r2SCAN gives BaCu [P63/mmc] (spin-orbit: if heavy) an ω_log (r2SCAN, with any SOC correction) of 8.5 meV and a product λ⟨ω²⟩ of EPC constant and mean square phonon frequency of 20 meV². r2SCAN's bands fitted to HSE06's (with spin-orbit coupling) predicts that BaSrMgP2 [Cmc21] has a HSE06 band gap of the underlying bands, including spin–orbit coupling of 1.79 eV. r2SCAN predicts that rhombohedral SnGeO₃ [R-3, #148] has a ΔEf of -1.67 eV atom⁻¹. r2SCAN+rVV10 gives the (31-1) surface plane of monoclinic Na₂SbBr₅ [C2, #5] an E_surf of 0.20 J/m^2. AMSET without the carriers' screening of phonons (r2SCAN's bands fitted to HSE06's, with spin-orbit coupling) gives orthorhombic Y₂Te₃ (yttrium(III) telluride) [Immm, #71] (temperature: 300, bands: hse06, carriers: electrons, doping: 19) a μe (AMSET, 300 K) of 81 cm²/(V s), a μe (AMSET, 300 K, second-best axis) of 89 cm²/(V s), a ratio of POP to total scattering rate for electrons in the pristine crystal at T = 300 K of 98 %, an intrinsic electron–polar-phonon scattering rate at 300 K of 70.9 per ps, an AMSET-calculated mobility at 300 K for an electron concentration of 10¹⁹ cm⁻³ of 62 cm²/(V s) and an AMSET n-type conductivity at 300 K for n = 10¹⁹ cm⁻³ of 100 S/cm. When Y2Te3 (Fddd) is measured, the electron mobility is 140 cm²/(V s). r2SCAN gives Hg2Al2Sb2TeSe [Cmm2] a net magnetic moment μ of 0.00 μB per atom. r2SCAN, for the best-conducting or the mean polarisation predicts that tetragonal Li₅CaLaTe₂ [P4/nmm, #129] has a first plasmon energy Ep (best-conducting or mean polarisation) of 2.50 eV. anisotropic Eliashberg theory in r2SCAN gives ScGe2 [Cmcm] (spin-orbit: if heavy) an anisotropic Migdal–Eliashberg critical temperature Tc (r²SCAN, SOC-corrected where applicable) of 1.3 K. HSE06 gives SrSnSe2 [R-3m] a calculated bandgap energy of 1.59 eV. optB86b-vdW gives orthorhombic NaC₄ [Immm, #71] a cell volume per atom of 15.3 A^3/atom. r2SCAN predicts that trigonal Be₁₀O₇N₂ [P3m1, #156] has a ΔEf of -2.48 eV atom⁻¹. HSE06 predicts that tetragonal AuIn₅Te₈ [P-42m, #111] has a calculated lowest direct bandgap of 0.93 eV. Experimentally, AuIn5Te8 (alloy, P-42c) has a band gap of 0.77 eV (UV-vis absorption). r2SCAN predicts that Sc4RuGa3 [P4/mmm] has an electrical resistivity at 300 K of 21.7 μΩ·cm. HSE06 gives orthorhombic EuTa₂WS₆ [Amm2, #38] a calculated bandgap energy of 1.60 eV. r2SCAN predicts that the (102) surface plane of tetragonal Ag₂InGaTe₄ [I-4, #82] has an E_surf of 0.32 J/m^2. PBEsol predicts that rhombohedral Na₂Zn₁₅Al₂ [R-3m, #166] (wavelength: 633, thickness: 10) has a CIELAB b* of -1, a chroma C* of 1, a solar absorption efficiency of a flat surface of 20 %, a visible light transmittance of a film 10 nm thick of 12 %, a photon-energy span of the hyperbolic band of 0.00 eV and an absolute reflectance anisotropy between polarizations at 633 nm of 4 points. r2SCAN predicts that cubic La₃Ga₃Al₂O₁₂ [Ia-3d, #230] has a shear modulus of 86 GPa and a Young's modulus of 220 GPa. r2SCAN gives rhombohedral Ba₈Bi₇NiO₂₄ [R-3, #148] a ΔEf of -1.97 eV atom⁻¹. r2SCAN+rVV10 predicts that the (11-1) surface plane of monoclinic Ag₂Te₁₇ [C2, #5] has an E_surf of 0.29 J/m^2. PBEsol predicts that monoclinic Sc₁₇CO₆N₁₀ [C2/m, #12] (wavelength: 555, thickness: 200) has a CIELAB b* of -13, a chroma C* of 13, a solar absorption efficiency of a flat surface of 52 %, a visible light transmittance of a film 200 nm thick of 5 %, a photon-energy span of the hyperbolic band of 0.00 eV and an absolute reflectance anisotropy between polarizations at 555 nm of 2 points. r2SCAN gives monoclinic LiC₅ [C2/m, #12] an energy relative to competing phases of 17 meV atom⁻¹. r2SCAN gives Bi3O3S [P-31m] a cell volume per atom of 19.4 A^3/atom. r2SCAN predicts that the (0001) surface plane of hexagonal Re₂B [P6₃/mmc, #194] has an electron work function of 4.72 eV. r2SCAN gives the (110) surface of zinc-blende GaAs [F-43m] an ionization energy of 5.15 eV. Measurements on the (110) surface of GaAs (F-43m) find an ionisation energy of 5.56 eV ((110) face). r2SCAN predicts that rhombohedral Pt₃Ga₂ [R-3, #148] has an electrical resistivity at 300 K of 22.2 μΩ·cm. r2SCAN predicts that V2Ir2Ge9 [Imm2] (temperature: 300) has a directionally averaged lattice thermal conductivity κl at 300 K for a monoisotopic composition (Peierls–Boltzmann equation, r2SCAN) of 13.70 W/m-K, a 4ph scattering rate Γ_4ph normalised by the total rate for heat-carrying modes at 300 K (BTE with r2SCAN force constants) of 4.9 %, a κ-weighted median phonon MFP (r2SCAN, BTE, 300 K) of 125.4 nm and a lattice thermal conductivity enhancement on isotopic purification at 300 K (r2SCAN) of 6.0 %. r2SCAN+rVV10 gives orthorhombic InGaSeS₂ [Cmc2₁, #36] a ΔEf of -0.77 eV atom⁻¹. r2SCAN+rVV10 predicts that orthorhombic K₂Se₃ (potassium triselenide) [Immm, #71] has a calculated Kane energy at the minimum direct band gap of 0.00 eV. HSE06 predicts that LiAsSeS [Cc] has a calculated lowest direct bandgap of 1.80 eV. AMSET without the carriers' screening of phonons (r2SCAN's bands fitted to HSE06's, with spin-orbit coupling) gives tetragonal AgCuInGaTe₄ [I-4, #82] a ratio of POP to total scattering rate for electrons in the pristine crystal at T = 300 K of 94 %, a ratio of the maximum n-type power factor along the best axis to the worst-axis power factor at the same carrier concentration (AMSET, 300 K) of 1.1, an n-type PF_max at 300 K (AMSET, best axis) of 6.7 μW/(cm K²), an AMSET n-type conductivity at 300 K for n = 10¹⁹ cm⁻³ of 851 S/cm and an AMSET-calculated mobility at 300 K for an electron concentration of 10¹⁹ cm⁻³ of 531 cm²/(V s). TASK predicts that trigonal LiCaMgPTe [P3m1, #156] has a calculated TASK lowest direct band gap minus fundamental band gap of 0.87 eV. r2SCAN gives skutterudite rhodium triantimonide a bulk modulus K of 98 GPa. Measurements on it find a bulk modulus of 95 GPa (skutterudite, powder, 298 K, Birch fit below 10 GPa, B0' fixed at 6, high-pressure XRD).